Calculated properties

formula, space group, case, experiment, theory, remark, result
RbAuSeS2, C2/c, -, -, PBEsol, -, total (electronic + ionic) dielectric constant 9.6
YTiInAl, P4mm, lattice fixed to that of YScInAl, -, HSE06, -, magnetic moment per atom 0.30 μB per atom
ZrRuPdGa, I-4m2, -, -, r2SCAN, -, unit cell dimension a 4.240 angstrom; cell length c 7.042 angstrom; density ρ 9.666 g/cm^3; avg. NN distance r_NN 2.756 angstrom
ZrAuZn2, Fm-3m, -, -, MACE-MPA-0 (machine-learned potential), -, formation energy per atom -0.32 eV atom⁻¹
CoAl2, Fm-3m, -, -, WC, -, calculated bandgap 0.00 eV
WNbMoAl, P4mm, lattice fixed to that of TiNbMoAl, -, r2SCAN, -, DOS near E_F (about ±0.2 eV) 0.859 states/eV per atom; average band velocity magnitude at E_F 2.831 10⁵ m/s; polarization-averaged intraband plasma energy 3.914 eV; basal-plane Drude plasma energy ħω_p 3.976 eV; (ρλ)_avg over directions 11.53 10⁻¹⁶ Ω m²; product of resistivity and electron mean free path in the ab plane 11.38 10⁻¹⁶ Ω m²
AgSbO2, Pnma, -, -, v2-sregTM, -, calculated bandgap 1.15 eV
Zr2CN4, P-3m1, -, -, PET-MAD-S 1.6 (machine-learned potential), -, formation energy per atom -1.34 eV atom⁻¹
Cd3PbSe4, Pm-3m, -, -, HSEsol, -, B_0 68 GPa
Pb2ZnSeTe2, I-4m2, -, -, PBEsol, -, electron band mass 0.53 m₀
AgGaSSe, I212121, on the lattice of AgInSSe, "AgGaSSe (alloy, I-42d): band gap 2.33 eV (nanostructure, UV-vis absorption edge extrapolation)", HSE06, -, calculated lowest direct band-gap energy E_dir 1.477 eV
ordered InTe0.5S0.5, Pmn21, -, -, LDA, -, m_h* (harmonic average over directions) 0.413 m₀; modulus of rigidity (Hill average) 18.65 GPa; VRH-averaged elastic modulus E 46.92 GPa; highest Γ-point phonon frequency of the simulation cell 289.2 cm^-1; Poisson's ratio (Voigt–Reuss–Hill average) 0.258; aggregate compressional wave velocity V_P 3.078 km/s
half-Heusler DyPtBi, -, -, -, r2SCAN, -, atomic volume 25.3 Å³/atom
IrSF, P3m1, under an applied pressure of 6 GPa, -, evGW0@r2SCAN, -, calculated bandgap 2.25 eV
ordered Sn0.1Ge0.3Si0.6, Imm2, -, -, r2SCAN, -, lowest zone-center optical phonon frequency (negative if imaginary) 59.53 cm^-1
LaInCN2O2, P3m1, -, -, r2SCAN, without LO-TO splitting, maximum zone-center phonon frequency (no LO-TO splitting) 2102 cm^-1
AuCuHgSnS4, I-4, -, -, r2SCAN+SOC, -, atomic volume 22.6 Å³/atom
ordered GaTe0.25S0.75, P3m1, -, -, rVV10, -, atomic volume 24.7 Å³/atom
ZnGeO3, Amm2, "uniaxial strain ∥ [010]: +2.4%, transverse dimensions constant", -, r2SCAN, -, avg. NN distance r_NN 1.809 angstrom; smallest first-neighbour distance of germanium 1.734 angstrom; maximum distance from Ge to its first-shell neighbors 1.814 angstrom
Pd2AuIn, P4/mmm, -, -, HSE06, -, elastic stiffness c33 198.3 GPa; elastic stiffness c44 75.79 GPa; Poisson's ratio (Voigt–Reuss–Hill average) 0.331; aggregate compressional wave velocity V_P 4.116 km/s; transverse acoustic velocity v_T in polycrystalline form 2.069 km/s; Debye temperature derived from elastic moduli 270.6 K
AuPO4, C2/c, -, -, PET-OMAD-S (machine-learned potential), doubtful: it relaxed to a cell whose proportions differ from the given one's by over 8%, B_0 28 GPa
VNiSi, P63/mmc, -, -, LDA, -, formation energy per atom -0.56 eV atom⁻¹
Lu2B3C, Imm2, -, -, PET-OMAD-S (machine-learned potential), -, lowest zone-center optical phonon frequency (negative if imaginary) 160.7 cm^-1
V2MoO8, Cmm2, "uniaxial strain ∥ [100]: +2%, transverse dimensions constant", -, PBEsol, -, strain energy E_s 4.596 meV/atom; tension-positive uniaxial stress 5.675 GPa
MgAg2SiSe4, I-42m, +1.5% uniaxial strain along [001], -, r2SCAN+SOC, -, strain energy E_s 0.577 meV/atom; tension-positive uniaxial stress 0.498 GPa
BaCuGa, P-6m2, on the lattice of BaPdGa, -, r2SCAN, without LO-TO splitting, maximum zone-center phonon frequency (no LO-TO splitting) 153 cm^-1
La2AuCu, P4/mmm, -, -, GAM, -, atomic volume 27.5 Å³/atom
Ni4TiGe3, Im-3m, -, -, r2SCAN, -, atomic volume 12.5 Å³/atom
LuCu4In, F-43m, "under biaxial strain of +3.6% in the (001) plane, other dimensions fixed", -, HSE06, -, DOS near E_F (about ±0.2 eV) 0.110 states/eV per atom; strain energy E_s 26.58 meV/atom; avg. in-plane stress (+ = tension) 7.021 GPa
Ba2P, I4/mmm, -, -, HSE06, -, calculated bandgap 0.00 eV
NaCa2AsO, P4/mmm, -, -, PBEsol, without LO-TO splitting, maximum zone-center phonon frequency (no LO-TO splitting) 453 cm^-1
La3CuGe3, Imm2, -, -, PBEsol, -, DOS near E_F (about ±0.2 eV) 0.815 states/eV per atom